Simulation summary

- HfRh₃ in Pm-3m, no. 221, neutral hafnium vacancy, 32-atom cell: DFT (PBE) mean density of states in a window of roughly ±0.4 eV centred on E_F 1.049 states/eV per atom
- AuCd in R-3m, no. 166: DFT (PBEsol) lattice parameter along the a axis 3.004 Å, lattice constant c 14.04 Å, density ρ 14.04 g/cc, average distance from each atom to its closest neighbor 2.912 Å, min. internuclear distance 2.912 Å [expt.: AuCd (trigonal, P31m): density 14.02 g/cm³ (298 K, X-ray density, X-ray diffraction)]
- HfTiGeSi₃ in C2, no. 5: DFT (PBEsol) mean density of states in a window of roughly ±0.2 eV centred on E_F 0.346 states/eV per atom
- Ga₃AsSb₂ in P3m1, no. 156, neutral arsenic-on-gallium antisite defect (next to 3 As and 1 Sb), 24-atom cell, from the pure elements: rVV10 (remark: doubtful: it includes the strain energy of another functional's geometry) defect formation energy 1.4 eV
- Sr₂MgB₂O₆ in C2/m, no. 12, (100) slab, 11.8 Å film: PET-MAD-S 1.6 (machine-learned potential) specific surface energy 1.1 J m-2
- arsenic triiodide in P-31m, no. 162, atomically thin sheet, 2 layers: DFT-LDA conduction band minimum below the vacuum level 4.3 eV
- AlB2-type VB2 in P6/mmm, (11-20) surface, 6.0 Å film: MACE-MPA-0 (machine-learned potential) specific surface energy 3.1 J m-2
- ordered GeS₀.₂₅Se₀.₇₅ in Pmc2₁, no. 26, atomically thin sheet, 2 layers: HSE06@PBE calculated band gap 1.6 eV [expt.: GeS0.25Se0.75 (alloy, Pnma): band gap 1.27 eV (nanostructure, diffuse reflectance)]